crystal; symmetry; system; theory; remark; result; lab value
K2PdBrCl3; Amm2, orthorhombic; -; r2SCAN; doubtful: it includes the strain energy of another functional's geometry; formation energy referenced to the P4/mmm phases of K2PdCl4 and K2PdBr4 0.804 meV per atom; -
ScAlCS; Pmm2, orthorhombic; neutral antisite Al on the Sc sublattice, 32-atom supercell, referenced to the pure elements; PET-OMat-S (machine-learned potential); -; E_form 0.84 eV; -
SnGeSSe3; Pm, monoclinic; freestanding sheet, 1L; LDA; -; calculated minimum direct band gap 0.334 eV; -
vacancy-ordered double perovskite cesium tellurium chloride; -; (111) face, film thickness 18.1 Å; PBE; -; E_vac − E_CBM 3.59 eV; -
CGeSi4; Imm2, orthorhombic; (100) face, film thickness 5.4 Å; PBEsol; -; "mean NN distance 2.128 Å; film thickness (nucleus to nucleus) 4.732 Å; min. internuclear distance 1.875 Å"; -
GeBi2Te4; R-3m; sheet, 2 layers; HSEsol; -; calculated energy gap 0.98 eV; bulk GeBi2Te4 (R-3m): band gap 0.18 eV
AlNi; R-3m, rhombohedral; -; PBE; -; c-axis resistivity–mean free path product 7.273 10⁻¹⁶ Ω m²; -
tin dioxide; P3121, trigonal; (0001) face, film thickness 10.4 Å; PBEsol; -; VBM depth below vacuum 7.34 eV; SnO2 (rutile, P42/mnm): ionisation energy 8.5 eV
rutile vanadium dioxide; P42/mnm, tetragonal; -; PBE; -; "unit cell dimension a 4.586 Å; lattice parameter c 2.839 Å; D_calc 4.612 g/cm3; mean NN distance 1.923 Å; min. internuclear distance 1.923 Å"; a = 4.54 Å (rutile, X-ray diffraction), density 4.65 g/cm³ (C4 (rutile type))
ScHgGaO4; R3m; (11-20) surface, 8.3 Å film; LDA; doubtful: it includes the strain energy of another functional's geometry; γ_surf 0.97 J/m^2; -
ZrGeSi; F222; -; PBEsol; -; cell volume per atom 16.9 Å³ per atom; -
Hf5N5SO; Cm; -; PBE; -; E_f -1.82 eV atom⁻¹; -
2H-WTe2; P63/mmc; sheet, 4 layers; LDA; -; E_vac − E_CBM 4.01 eV; -
Bi3SbTe6; Cm, monoclinic; freestanding sheet, 1L; r2SCAN+rVV10; doubtful: it includes the strain energy of another functional's geometry; E_f -0.17 eV atom⁻¹; -
ordered In0.4Al0.6Sb; Cm, monoclinic; neutral Sb-site vacancy (site 3 of 5), 30 atoms per supercell; PBE; -; "mean outward NN displacement Δr around the defect -0.302 Å; maximum host-atom displacement 1.576 Å"; -
ordered Mg0.5Zn0.5O; P4/mmm, tetragonal; -; revPBE+D3(BJ); -; cell volume per atom 9.6 Å³ per atom; -
PbSn3O4; Pmm2, orthorhombic; freestanding sheet, 2L; PBE+D3(BJ); -; calculated energy gap 1.14 eV; -
Zn2SnGeO6; R3, rhombohedral; neutral interstitial O, 40-atom supercell, referenced to the pure elements; LDA; doubtful: it includes the strain energy of another functional's geometry; E_form 1.34 eV; -
IrPd3; P-3m1, trigonal; (10-10) face, film thickness 7.0 Å; LDA; -; vacuum work function 5.64 eV; -
PbGeSi4C4Sn2; Cm, monoclinic; -; MS2; -; average DOS within approximately ±0.4 eV of the Fermi level 0.171 states/eV per atom; -
WSiC2; R3m, rhombohedral; B-on-C substitution (4-fold site), substituted fraction x = 1/14; PET-MAD-S 1.6 (machine-learned potential); -; energy of substitution 0.76 eV; -
byströmite (magnesium antimonate); -; -; SevenNet-l3i5 (machine-learned potential); -; E_f -1.76 eV atom⁻¹; formation enthalpy -1733 kJ/mol (at 298 K, from the Gibbs energy and entropy)
YAl2N3; Cmc21; Zn substituting for Al, 25% Zn; r2SCAN; -; "net μ_spin per cell 1 Bohr magnetons; largest on-site spin moment 0.211 Bohr magnetons"; -
BiYO2Te; I4mm; (100) surface, 7.8 Å film; HSE06@PBE; -; VBM depth below vacuum 4.30 eV; -
rock-salt titanium nitride; Fm-3m, cubic; -; revPBE; doubtful: it includes the strain energy of another functional's geometry; E_f -1.52 eV atom⁻¹; formation enthalpy -337.9 kJ/mol, or -1.751 eV/atom (B1, 298.15 K)
ordered CdS0.75Te0.25; Amm2, orthorhombic; -; PET-OMat-S (machine-learned potential); -; E_f -0.57 eV atom⁻¹; -
Pt5Cu3Al2; C2/m, monoclinic; Zn-on-Pt substitution (next to 2 Al, 4 Cu and 6 Pt), with 20% zinc; r2SCAN+SOC; -; average DOS within approximately ±0.4 eV of the Fermi level 0.448 states/eV per atom; -
LiAg2Ga; Fm-3m, cubic; Hg-on-Ga substitution, substituted fraction x = 1/8; PBEsol; -; "unit cell dimension a 6.285 Å; ⟨d⟩ from the doped site to its 8 NNs 2.828 Å; relative change in volume per atom 1.788 %"; -
InAlAsSb; R3m; -; PBE; doubtful: it includes the strain energy of another functional's geometry; E_f -0.18 eV atom⁻¹; -
CoPdGeSi; P21, monoclinic; -; MACE-MPA-0 (machine-learned potential); -; "arithmetic mean of the Voigt and Reuss shear moduli 45.15 GPa; Hill-averaged Young's modulus 119.6 GPa"; -
ordered SnS1.5Se0.5; Ima2, orthorhombic; neutral interstitial S, 24 atoms per supercell; HSE06@PBE; -; "calculated widest band gap in the vicinity of the Fermi level 0.901 eV; calculated highest occupied to lowest unoccupied eigenvalue gap 0.901 eV"; -
LiCrF4; P2/m; -; PBE; -; largest on-site spin moment 3.009 Bohr magnetons; -